Calculated properties

AlCu2Ag (space group Imm2), -0.8% [001] uniaxial strain by PBE → electronic DOS in a window of about ±0.4 eV centered on the Fermi energy 0.285 states/eV per atom
Mg2ZnO3 (space group P-3m1) by r2SCAN → calculated direct band gap 3.981 eV
PtPdSe2S2, ultrathin sheet, εxx = +2.25%, other strain components zero, x ∥ shortest lattice vector by SCAN → ionisation energy 5.57 eV
ordered Ge0.1875Si0.8125 (space group Cm), under biaxial strain of +1.6% in the (001) plane by PET-OMAD-S (machine-learned potential) → strain energy per atom 4.833 meV/atom, ⟨σ∥⟩ (tension positive) 2.357 GPa
W3Mo2 (space group Fmmm) by EAM (force field) → volume per atom 15.8 Å³/atom
gold (Au) by PBEsol → c44 34.94 GPa, Poisson's ratio νH in the Hill approximation 0.435, aggregate compressional wave velocity VP 3.275 km/s, polycrystalline shear wave velocity 1.108 km/s, ΘD (elastic) 145.9 K [experiment: C44 41.5 GPa (fcc, single crystal, 298 K), Poisson's ratio 0.4269 (298 K, quasi-isotropic), longitudinal speed of sound 3240 m/s (293 K, hard drawn), transverse speed of sound 1200 m/s (293 K, hard-drawn), Debye temperature 175 K (from electrical resistivity)]
iron monosilicide (FeSi) (space group P6_3/mmc), initial structure: NiAs type by PBE (remark: doubtful) → volume per atom 11.6 Å³/atom
AlSc2N3 (space group I4/mmm) by GW (G0W0 from PBEsol) → calculated E_gap 1.37 eV
CuPt-type In0.5Ga0.5P, under biaxial strain of +0.75% in the (0001) plane by PBE (remark: without LO-TO splitting) → highest-frequency Γ mode without LO–TO splitting 336 cm⁻¹ [experiment: unstrained In0.5Ga0.5P (alloy, F-43m): highest zone-centre phonon 372 cm⁻¹ (infrared transmission)]
Fe2KAs2 (space group I4/mmm) by PBEsol → electronic DOS in a window of about ±0.2 eV centered on the Fermi energy 0.859 states/eV per atom, spin polarisation of the electronic states near the Fermi level -64.34 %, largest single-site spin moment (m_max) 0.958 μ_B
palladium ditelluride (PdTe2) (space group P-3m1) by PBE+D3(BJ) → (ρλ)_ab 11.68 10⁻¹⁶ Ω m², ρλ along the c-axis 12.54 10⁻¹⁶ Ω m²
Hf2ZnMnO6 (space group R3) by PBEsol → calculated E_gap 1.90 eV
Pt2SnTe6 (space group P-3m1), -1% uniaxial strain along [1-100] by PBE+D3(BJ)-ATM → electronic DOS in a window of about ±0.2 eV centered on the Fermi energy 0.481 states/eV per atom, strain energy per atom 0.613 meV/atom, axial stress under uniaxial loading (tensile positive) -0.734 GPa
Al2GaP3 (space group P3m1) by GFN1-xTB (tight binding) → B0 67 GPa
NiCo2RuSi8 (space group Cmmm), +2% biaxial (001) strain at constant perpendicular cell length by PBEsol → electronic DOS in a window of about ±0.4 eV centered on the Fermi energy 0.364 states/eV per atom, strain energy per atom 12.46 meV/atom, ⟨σ∥⟩ (tension positive) 7.173 GPa
AgTaO3 (space group Pm-3m), -2% biaxial strain in the (001) plane by PBEsol → calculated direct band gap 2.010 eV
ZnSn4Te5 (space group I4/mmm) by PET-OMAD-S (machine-learned potential) → enthalpy of formation -0.25 eV per atom
Mn3Mg2LiO8 (space group R3m), under biaxial strain of -3.6% in the (0001) plane by CHGNet 0.3.0 (machine-learned potential) → strain energy per atom 16.38 meV/atom, ⟨σ∥⟩ (tension positive) -7.558 GPa
HfVS2Se2, ultrathin sheet by PW91 → electronic DOS in a window of about ±0.2 eV centered on the Fermi energy 0.474 states/eV per atom, spin polarisation of the electronic states near the Fermi level 83.62 %, largest single-site spin moment (m_max) 1.359 μ_B
NiTeO4 (space group P2_1/c) by PBE+U → length of lattice vector a 5.621 Å, unit-cell parameter b 4.720 Å, lattice constant c 5.644 Å, angle between the a and c axes of the conventional cell 113.6 ° [experiment: a = 5.547 Å (powder X-ray diffraction, on the paper's own axes)]
hafnium monocarbide (HfC) (space group P3m1) by PW91 (remark: doubtful: it includes the strain energy of another functional's geometry) → enthalpy of formation -0.03 eV per atom [experiment: HfC (Fm-3m): formation enthalpy -52.3 kcal/mol (298 K)]
CrTiSr2O6 (space group P4/mmm) by MACE-MPA-0 (machine-learned potential) → lowest optical phonon frequency at Γ (imaginary shown as negative) -43.79 cm⁻¹
Fe3Ni3Si2 (space group Pmmm), +1% biaxial strain in the (100) plane by PBE → magnetization M 0.81 Bohr magnetons per atom
NiCo4Ge (space group P-6m2), under 2.5 GPa by LDA → electronic DOS in a window of about ±0.2 eV centered on the Fermi energy 1.429 states/eV per atom, spin polarisation of the electronic states near the Fermi level -66.62 %, largest single-site spin moment (m_max) 1.366 μ_B